Crystal  Space group  Case  Method  Remark  Result  observed
CsSc3Te4  P-3m1  -  r2SCAN+rVV10  -  ΔEf -1.42 eV atom⁻¹  -
Ti2HgO  P-3m1, no. 164  -  r2SCAN  the magnetic order is undecided  maximum local magnetic moment 0.07 Bohr magnetons; magnetisation μ0M 0.02 T; absolute spin polarisation at the Fermi level 2 %; E(lowest non-FM order) − E(FM) 0.0 meV per magnetic atom  -
Fe4BeAs2  I4/mcm  -  r2SCAN  -  ρ 7.14 g/cm^3; energy above the lowest-energy combination of other phases 23 meV/atom; cohesive energy per atom 4.12 eV atom⁻¹; N(EF) 0.53 per eV per atom  -
V4AlC3 MAX phase  P6_3/mmc, no. 194  (10-12) surface  r2SCAN  -  WF 3.80 eV  -
Fe9O10  P-1, no. 2  -  r2SCAN+U  -  volume 10.8 Å³ per atom  -
Ag5Pd2In5(SO4)12  P2/m  -  HSE06  the magnetic order is undecided  maximum local magnetic moment 1.45 Bohr magnetons; magnetisation μ0M 0.00 T  -
HgGaO2  P2/m, no. 10  -  r2SCANh  -  ΔEf -1.34 eV atom⁻¹  -
Re3B4  P6_3/mmc, no. 194  (10-11) surface  r2SCAN  -  surface energy γ 3.22 J/m^2  -
BeSnP2  Pna2_1, no. 33  (010) surface, slab: large  the study of adsorption in HSE06 (starting from r2SCAN+rVV10's structures)  -  E_ads of CO (HSE06) -0.49 eV  -
Ba2PN3  Cmcm, no. 63  -  r2SCAN  -  bulk modulus B 89 GPa  -
MgAs2O6  P4_2/mnm, no. 136  -  r2SCAN+rVV10  -  total magnetic moment per atom 0.00 μB/atom  -
IrAl6  Cmcm, no. 63  -  PBEsol  -  total magnetic moment per atom 0.00 μB/atom  -
Co3Si  Cmcm, no. 63  -  r2SCAN  -  total magnetic moment per atom 0.85 μB/atom  -
Ba5Sb2O2  Pbam  -  r2SCAN  -  total magnetic moment per atom 0.00 μB/atom  -
Li4MgZr3N6  R-3m  -  r2SCAN  -  volume 10.5 Å³ per atom  -
FePt  Pmma  -  r2SCAN  -  total magnetic moment per atom 1.81 μB/atom  FePt (P4/mmm): net moment 1.7 μB/atom